DFT results

As measured, LiIO3 (P63) has a = 5.481, c = 5.171 Å (α, single crystal). At the r²SCAN+rVV10 level, hexagonal LiIO$_{3}$ shows a lattice constant a of 5.436 Å and a c lattice constant of 5.050 Å.
In experiments on SbSBr (Pnma), a = 8.2, b = 3.95, c = 9.7 Å (diffraction, on the paper's own axes). According to LAK, SbSBr [Pnma] has a lattice constant a of 8.637 Å, a cell parameter along the b axis of 4.061 Å and a c lattice constant of 9.981 Å.